Ca1 Mn2 Te3 (space group P$\bar{3}$m1, no. 164) by PBE+D2 (remark: not the ground state) => net magnetization 1.60 μB per atom
BaSb2 (space group P21/m) by r2SCAN (remark: doubtful: it includes the strain energy of another functional's geometry) => ΔH$_f$ -0.85 eV atom⁻¹
B2NAs (space group P-4m2), -1% biaxial strain in the (110) plane by r2SCAN => mean atomic volume 9.4 Å³/atom
Cl1 P1 Si1 (space group Ima2, no. 46) by PBE+D3(BJ) => computed minimum direct band gap 1.579 eV
tetragonal BaTiO$_3$ by PBEsol => mean atomic volume 12.8 Å³/atom [measured: volume 12.81 Å³/atom (298 K, diffraction)]
CdI2-type TiTe$_2$, -2.4% biaxial strain in the (0001) plane, other dimensions held by rev-vdW-DF2 => average DOS within approximately ±0.2 eV of the Fermi level 0.497 states/eV per atom, average v$_F$ 4.601 10⁵ m/s, E$_{strain}$ 11.13 meV per atom, average in-plane stress (tensile positive) -2.879 GPa
Al1 In1 N4 Sc2 (space group Pmmm, no. 47), -1.5% biaxial strain in the (001) plane by PET-OMat-S (machine-learned potential) => mean atomic volume 11.0 Å³/atom
O2 Ta1 (space group Pa$\bar{3}$, no. 205), on the lattice of RuO2 by MACE-MPA-0 (machine-learned potential) => longitudinal sound speed in the polycrystalline material 6.439 km/s, polycrystalline transverse sound velocity 1.971 km/s, Debye characteristic temperature from elastic data 310.0 K
Co1 Fe2 Ni1 (space group I$\bar{4}$m2, no. 119), +1.2% uniaxial strain along [110] by PBEsol => length of lattice vector a 3.489 Å, cell length c 7.140 Å, ρ$_{calc}$ 8.762 g/cm³, mean nearest-neighbor separation 2.454 Å, shortest Co nearest-neighbour distance 2.454 Å, maximum first-shell bond length around cobalt 2.496 Å
Fe2 Ni1 Pt1 (space group Cmmm, no. 65) by PET-OMat-S (machine-learned potential) => K$_0$ 180 GPa
Co1 W7 (space group C2/m, no. 12) by LDA (remark: not the ground state) => average DOS within approximately ±0.2 eV of the Fermi level 0.828 states/eV per atom, degree of spin polarisation around E$_F$ -14.90 %, maximum atom-resolved spin moment 1.115 μB
Nb1 Si4 Ti3 (space group Pmmm, no. 47) by r2SCAN => average DOS within approximately ±0.2 eV of the Fermi level 0.563 states/eV per atom